Calculated properties

## Ti5C3P2 (No. 166)
GGA-PBEsol results
D(E) averaged from about 0.4 eV below to about 0.4 eV above EF: 0.441 states/eV per atom

## ordered Ga0.8Al0.2Sb (No. 22), Ge incorporated on the Sb sublattice (site 3 of 3), site fraction 1/15
PET-OMAD-S (machine-learned potential) results
substitution energy E_sub: 0.15 eV

## La2Pt2NiPd7 (No. 12)
r²SCAN results
formation enthalpy: -0.63 eV per atom

## Ca2SnSe4 (Pbam), (010) surface, 17.5 Å film
GGA-PBEsol results
theoretical VBM–CBM gap: 0.37 eV

## (110)-oriented TiO2-II surface (No. 60), 10.5 Å slab
GGA-PBEsol results
valence band maximum below the vacuum level: 7.33 eV
experiment: TiO2 (P42/mnm): ionisation energy 8.2 eV ((110) face)

## MnNi5 (Cmmm), (010) surface, 10.5 Å film
DFT-LDA results
remark: doubtful: it includes the strain energy of another functional's geometry
surface energy γ: 3.04 J/m²

## CaLaNiCu (No. 38)
DFT-LDA results
D(E) averaged from about 0.2 eV below to about 0.2 eV above EF: 0.763 states/eV per atom
mean Fermi velocity ⟨vF⟩: 3.475 10⁵ m/s

## rocksalt ZnO, Sn incorporated on the Zn sublattice, site fraction 1/27
HSE results
substitution energy E_sub: 3.03 eV

## Cu4Zn2Sn2SeS3Te4 (No. 8)
GGA-PBEsol results
mixing enthalpy with respect to Fmm2 Cu2ZnSnSe2Te2 and Fmm2 Cu2ZnSnS2Te2: 0.059 meV per atom

## Hf3ZrSb2As2 (No. 156)
GGA-PBEsol results
D(E) averaged from about 0.4 eV below to about 0.4 eV above EF: 0.281 states/eV per atom

## Ti2IrSi2 (No. 127)
r²SCAN results
volume per atom: 14.6 Å3/atom

## Sc2HfZr5N8 (No. 139)
PET-OMat-S (machine-learned potential) results
GH: 149.9 GPa
Young's modulus (Voigt–Reuss–Hill average): 369.2 GPa
highest phonon frequency at q = 0 for the cell used in the calculation: 525.6 cm⁻¹
mixing enthalpy with respect to Pm-3m ScZr3N4 and Pm-3m ScHf3N4: -2.303 meV per atom
Poisson's ratio (Hill): 0.232
longitudinal wave speed cL in a polycrystal: 7.672 km s⁻¹

## Hf3Ti2S5Se5 (No. 8)
rVV10 results
D(E) averaged from about 0.4 eV below to about 0.4 eV above EF: 0.258 states/eV per atom

## V8Cr (I4/mmm), (100) surface, 4.4 Å film
HSE results
workfunction: 3.79 eV

## YSc2GaN (P4/mmm)
GGA-PBEsol results
D(E) averaged from about 0.4 eV below to about 0.4 eV above EF: 0.435 states/eV per atom

## (100)-oriented CsKS surface (No. 129), 10.1 Å slab
PET-MAD-S 1.6+D3(BJ) (machine-learned potential) results
surface energy γ: 0.35 J/m²

## InGa6AsSb6 (No. 1), neutral As self-interstitial, 42 atoms per supercell, pure elements as reference
SOGGA results
remark: doubtful: it includes the strain energy of another functional's geometry
energy of formation: 1.63 eV

## NbSn3S8 (No. 12), 2D sheet, 2-layer-thick film
r²SCAN results
remark: doubtful: the cells may differ in a second way, such as a distortion that only some of them made, so their differences needn't come from the stated change
workfunction: 5.79 eV

## CaZnAs (No. 12)
HSE results
smallest interatomic separation: 2.581 angstrom

## BaAu2AlSn (No. 129), neutral Sn monovacancy, 30-site supercell
GGA-PBEsol results
remark: doubtful: it relaxed to a cell whose proportions differ from the given one's by over 8%
D(E) averaged from about 0.4 eV below to about 0.4 eV above EF: 0.489 states/eV per atom

## Ir6NiGa5, thin (001)-oriented layer, ~13 Å thick ({110} of the parent cubic lattice)
r²SCAN results
net magnetization: 0.16 μ_B/atom

## (0001)-oriented NiAu4Sn10 surface (No. 166), 19.9 Å slab
r²SCAN results
D(E) averaged from about 0.2 eV below to about 0.2 eV above EF: 0.433 states/eV per atom

## (101)-oriented Ca3La4 surface (No. 139), 3.7 Å slab
HSE results
remark: doubtful: the cells may differ in a second way, such as a distortion that only some of them made, so their differences needn't come from the stated change
workfunction: 2.85 eV

## ordered Sn0.375Ge0.4375Si0.1875 (No. 6), neutral Si self-interstitial, 32 atoms per supercell, pure elements as reference
DFT-LDA results
remark: doubtful: it includes the strain energy of another functional's geometry
energy of formation: 2.01 eV